{"formula": "berndtite (SnS2)", "sg": "#164", "case": "uniaxial [11-20] strain of -0.8%", "xc": "HSE06+D3(BJ)", "remark": "doubtful: the k-points may have missed a band edge, or a crossing of bands", "computed band gap [eV]": 2.34, "experiment": "SnS2 (P-3m1): band gap 2.28 eV (single crystal, p-type, halogen-free vapor transport, 5% excess sulfur)"}
{"formula": "hexagonal YCo3B2", "sg": "#191", "case": "in the ScCo3B2 lattice", "xc": "HSE12s", "computed band gap [eV]": 0.00, "experiment": "unstrained YCo3B2 (P6/mmm): band gap 0 eV (a metal, no gap)"}
{"formula": "MgVI4", "sg": "R-3m", "case": "+1.2% uniaxial strain along [11-20]", "xc": "PBE0", "remark": "doubtful: the k-points may have missed a band edge, or a crossing of bands", "computed band gap [eV]": 4.40}
{"formula": "HgGaAsTe", "sg": "Cm", "xc": "r²SCAN", "computed band gap [eV]": 0.00}
{"formula": "hexagonal ZrTi", "sg": "#187", "case": "(1,1) superlattice", "xc": "WC", "computed band gap [eV]": 0.00}
{"formula": "rhombohedral Mg3Pt3Ge", "sg": "#166", "case": "in the Mg3Rh3Ge lattice", "xc": "LDA (VWN)", "computed band gap [eV]": 0.00}
{"formula": "CaMg2Bi2", "sg": "P-3m1", "xc": "PBEsol+D3", "computed band gap [eV]": 0.46}
{"formula": "rhombohedral Cd2Zn3Se5", "sg": "#160", "case": "in the Mg2Zn3Se5 lattice", "xc": "LMBJ", "computed band gap [eV]": 2.22}
{"formula": "monoclinic Ga3AlSeTeS4", "sg": "#8", "xc": "HISS", "computed band gap [eV]": 0.82}
{"formula": "NaAsS2", "sg": "Pm", "case": "on the lattice of NaSbS2", "xc": "HSE", "computed band gap [eV]": 0.96, "experiment": "unstrained NaAsS2 (P21/c): band gap 2.23 eV"}
{"formula": "GeIrF6", "sg": "R-3", "xc": "r²SCAN", "computed band gap [eV]": 0.00}
{"formula": "wurtzite GaP", "case": "+1.6% [11-20] uniaxial strain, lateral dimensions fixed", "xc": "HSE", "computed band gap [eV]": 2.02, "experiment": "GaP (P63mc): band gap 2.19 eV (nanostructure, film, 10 K, photoluminescence excitation)"}
{"formula": "trigonal Y3GeTe2", "sg": "#164", "xc": "GGA-PBEsol", "computed band gap [eV]": 0.00}
{"formula": "LaPdTe", "sg": "P-6m2", "xc": "GGA-PBEsol", "computed band gap [eV]": 0.00}
{"formula": "4H-SiC", "case": "+2.4% [11-20] uniaxial strain, lateral dimensions fixed", "xc": "HSE", "computed band gap [eV]": 2.99, "experiment": "unstrained SiC (4H, P63mc): band gap 3.23 eV (approximate)"}
{"formula": "tetragonal BeLiAgGeS4", "sg": "#82", "xc": "GGA-PBEsol", "computed band gap [eV]": 1.19}